MN12-SX run on orthorhombic zirconium trisulfide (ZrS₃) [#63], +0.5% [001] uniaxial strain finished: computed direct band gap = 2.050 eV; vs observed: unstrained ZrS3 (ZrSe3 type, P21/m): smallest direct gap = 2.57 eV (single crystal, E perpendicular to b, optical absorption)
HSE06 run on tetragonal intermetallic CrGa₃ [#139] (remark: not the ground state) finished: magnetic moment per atom = 0.88 μ_B/atom
HSE06 run on tetragonal copper zinc tin sulfide (Cu₂ZnSnS₄) [#82], under 4 GPa pressure finished: electron band mass = 0.19 mₑ
MS0 run on rhombohedral magnesium yttrium hafnium oxide (MgY₂HfO₆) [#146] (remark: doubtful: it includes the strain energy of another functional's geometry) finished: formation enthalpy = -3.60 eV atom⁻¹
rev-vdW-DF2 run on trigonal intermetallic IrAgCu₂Al₄ [#156], +1.6% [0001] uniaxial strain finished: D(E) averaged from about 0.2 eV below to about 0.2 eV above E_F = 0.236 states/eV per atom
r2SCAN+D3(BJ) run on triclinic C₂₂H₂₅Br₂NO₂S₂Pb [#2] finished: directionally averaged hole effective mass (harmonic mean) = 3.990 mₑ
LDA run on monoclinic ordered Al₀.₅Ga₀.₅S [#8], in the AlGaSe₂ lattice finished: electron band mass = 0.24 mₑ
r2SCAN+D3(BJ) run on C10H4N2S2 [P-1], at 4 GPa finished: lattice constant a = 3.457 Å, length of lattice vector b = 7.155 Å, unit-cell edge length c = 7.667 Å, density ρ = 1.918 g cm⁻³, avg. NN distance r_NN = 1.234 Å, min. H–1NN distance = 1.077 Å
r2SCAN run on PbSnS3 [Pm-3m], at 12 GPa finished: D(E) averaged from about 0.2 eV below to about 0.2 eV above E_F = 0.216 states/eV per atom, polycrystalline shear modulus in the Voigt-Reuss-Hill approximation = 49.34 GPa, modulus of elasticity (Hill average) = 130.1 GPa, elastic stiffness c11 = 220.7 GPa, elastic stiffness c12 = 68.91 GPa, elastic stiffness c44 = 36.72 GPa
LDA run on tetragonal silicon (Si) [#136] finished: E − E(P43212) = 19.23 meV atom⁻¹
MACE-MPA-0 (machine-learned potential) run on cubic intermetallic ScCu₄Cd [#216] (remark: without LO-TO splitting) finished: ω_max(Γ) = 267 1/cm
MACE-MPA-0 (machine-learned potential) run on tetragonal calcium zirconium oxide (Ca₄Zr₃O₁₀) [#139] (remark: without LO-TO splitting) finished: ω_max(Γ) = 793 1/cm
SevenNet-l3i5 (machine-learned potential) run on Co6Al5Si [Cmmm] finished: formation enthalpy = -0.65 eV atom⁻¹
PBE0 run on orthorhombic strontium zirconium oxide [#62], +3% isotropic strain within the (100) plane finished: computed electronic band gap = 5.73 eV
HSE06 run on C24H56BiI9N4 [P-1], +3% uniaxial strain along [010], other dimensions held finished: electron band mass = 5.74 mₑ
HSE03 run on kotulskite (palladium monotelluride) finished: D(E) averaged from about 0.2 eV below to about 0.2 eV above E_F = 0.387 states/eV per atom, average electron speed at the Fermi level = 6.720 10⁵ m/s
r2SCAN+SOC run on monoclinic cesium calcium cadmium sulfide (Cs₂CaCd₂S₄) [#12] finished: volume = 29.3 Å³/atom
LDA run on trigonal magnesium cadmium zinc telluride (MgCd₄Zn₃Te₈) [#156] (remark: doubtful: it includes the strain energy of another functional's geometry) finished: formation enthalpy = -0.31 eV atom⁻¹
PET-OMAD-S (machine-learned potential) run on La2AgGa [Fm-3m], on the lattice of La2AgSi finished: elastic stiffness c11 = 60.70 GPa, elastic stiffness c12 = 62.37 GPa, elastic stiffness c44 = 22.35 GPa
r2SCAN run on monoclinic cadmium mercury zinc telluride (CdHgZn₂Te₄) [#8], -0.5% isotropic strain within the (001) plane finished: lattice constant a = 14.86 Å, length of lattice vector b = 4.454 Å, unit-cell edge length c = 7.779 Å, density ρ = 6.242 g cm⁻³, avg. NN distance r_NN = 2.694 Å, min. Cd–1NN distance = 2.793 Å
HSE06 run on trigonal intermetallic VWIn [#156], in the VWAl lattice finished: D(E) averaged from about 0.2 eV below to about 0.2 eV above E_F = 0.151 states/eV per atom, average electron speed at the Fermi level = 7.136 10⁵ m/s
LDA run on ZnMoN2 [P3m1] (remark: doubtful: it includes the strain energy of another functional's geometry) finished: formation enthalpy = -0.18 eV atom⁻¹
rVV10 run on cubic intermetallic TaCo₂ [#227] finished: volume = 12.9 Å³/atom; vs observed: volume = 12.59 Å³/atom (diffraction)
HSE06 run on ZrS2 [P63mc] finished: computed electronic band gap = 1.78 eV; vs observed: ZrS2 (P-3m1): band gap = 1.68 eV (n-type)